formula	space group	observed	method	remark	result
La$_{3}$SbSe$_{6}$	#36	-	HSE06	-	theoretical smallest direct gap 1.74 eV; theoretical band gap with SOC 1.65 eV; theoretical smallest direct gap including spin–orbit coupling (SOC) 1.70 eV
ThLiRbSe$_{3}$	#63	-	r2SCAN+rVV10	-	theoretical smallest direct gap 2.80 eV; theoretical band gap with SOC 2.76 eV
ordered GeSe$_{0.5}$S$_{0.5}$	#26	GeSe0.5S0.5 (alloy, Pnma): smallest direct gap = 1.38 eV (polarised absorption and photoreflectance), band gap = 1.28 eV (optical absorption)	GW (G0W0@r2SCAN)	-	theoretical smallest direct gap 1.74 eV; VBM quasiparticle weight Z 0.76; quasiparticle renormalization factor Z at the CBM 0.79; theoretical band gap with SOC 1.71 eV; theoretical smallest direct gap including spin–orbit coupling (SOC) 1.73 eV
SrCs$_{2}$P$_{4}$O$_{12}$	#82	-	HSE06	-	theoretical smallest direct gap 7.52 eV; theoretical band gap with SOC 7.47 eV
MgRb$_{2}$Te$_{2}$	#72	-	HSE06	-	theoretical smallest direct gap 3.34 eV; theoretical band gap with SOC 3.06 eV; theoretical smallest direct gap including spin–orbit coupling (SOC) 3.08 eV
TaBiBa$_{2}$S$_{6}$	#12	-	HSE06	-	theoretical smallest direct gap 1.69 eV; theoretical band gap with SOC 1.18 eV; theoretical smallest direct gap including spin–orbit coupling (SOC) 1.40 eV
WBaN$_{3}$	#3	-	HSE06	-	theoretical smallest direct gap 2.10 eV; theoretical band gap with SOC 1.75 eV; theoretical smallest direct gap including spin–orbit coupling (SOC) 2.11 eV
BaCaEuSb2	Cmc21	-	HSE06	-	theoretical smallest direct gap 0.59 eV
NaSnClF2	P21/m	-	HSE06	-	theoretical smallest direct gap 4.71 eV; theoretical band gap with SOC 4.47 eV; theoretical smallest direct gap including spin–orbit coupling (SOC) 4.67 eV
C23H16O	P-1	-	HSE06	-	theoretical smallest direct gap 3.27 eV; theoretical band gap with SOC 3.25 eV
CrBeTlTe$_{3}$	#11	-	HSE06	-	theoretical smallest direct gap 1.20 eV
LiCoCO$_{7}$P	#4	-	HSE06	-	theoretical smallest direct gap 2.68 eV
Mn3GeI8	R-3m	-	HSE06	-	theoretical smallest direct gap 3.18 eV; theoretical band gap with SOC 3.07 eV
MnBi$_{2}$CeO$_{6}$	#146	-	HSE06	-	theoretical smallest direct gap 2.58 eV; theoretical band gap with SOC 2.50 eV
barium chloride phosphate	#176	-	HSE06	-	theoretical smallest direct gap 6.90 eV; theoretical band gap with SOC 6.84 eV
tricalcium dinitride	#206	band gap = 1.55 eV (α, anti-bixbyite)	GW (G0W0@r2SCAN)	-	theoretical smallest direct gap 2.24 eV; VBM quasiparticle weight Z 0.72; quasiparticle renormalization factor Z at the CBM 0.79
MnMgCaCl$_{6}$	#102	-	HSE06	-	theoretical smallest direct gap 5.69 eV
RbTl2In3Cl6	C2/m	-	HSE06	-	theoretical smallest direct gap 2.93 eV; theoretical band gap with SOC 2.82 eV; theoretical smallest direct gap including spin–orbit coupling (SOC) 2.82 eV
NiPbKF$_{6}$	#149	-	HSE06	-	theoretical smallest direct gap 1.57 eV; theoretical band gap with SOC 1.17 eV
TiCu$_{2}$Cs$_{2}$S$_{4}$	#132	-	r2SCAN+rVV10	-	theoretical smallest direct gap 2.01 eV
U$_{2}$CmO$_{6}$	#9	-	HSE06	-	theoretical smallest direct gap 1.70 eV
ErLu$_2$N$_3$	P-3m1	-	r²SCAN	4f levels left out	theoretical smallest direct gap 0.90 eV
ZrFeRhAl	F-43m	-	r²SCAN	-	theoretical smallest direct gap 0.32 eV
Cu$_{5}$Ba$_{2}$F$_{14}$	#15	-	HSE06	-	theoretical smallest direct gap 4.45 eV
K5HCl4	R-3m	-	HSE06	-	theoretical smallest direct gap 5.33 eV; theoretical band gap with SOC 4.70 eV
Ra2ScReO6	Fm-3m	-	HSE06	-	theoretical smallest direct gap 1.21 eV
ScCe$_{2}$K$_{3}$Se$_{6}$	#12	-	r2SCAN+rVV10	-	theoretical smallest direct gap 0.82 eV
CsRb3Hg2Pb2	Pm	-	HSE06	-	theoretical smallest direct gap 0.58 eV; theoretical band gap with SOC 0.51 eV; theoretical smallest direct gap including spin–orbit coupling (SOC) 0.64 eV
rhombohedral silver tantalate	#161	-	HSE06	-	theoretical smallest direct gap 3.55 eV; theoretical band gap with SOC 3.40 eV; theoretical smallest direct gap including spin–orbit coupling (SOC) 3.42 eV
VMgTlBr$_{6}$	#5	-	HSE06	-	theoretical smallest direct gap 2.18 eV; theoretical band gap with SOC 2.01 eV
UPt$_{3}$Cs$_{2}$Se$_{6}$	#69	-	r2SCAN+rVV10	-	theoretical smallest direct gap 0.55 eV; theoretical band gap with SOC 0.39 eV
AuCuSeS$_{3}$	#11	-	HSE06	-	theoretical smallest direct gap 1.65 eV; theoretical band gap with SOC 1.03 eV; theoretical smallest direct gap including spin–orbit coupling (SOC) 1.70 eV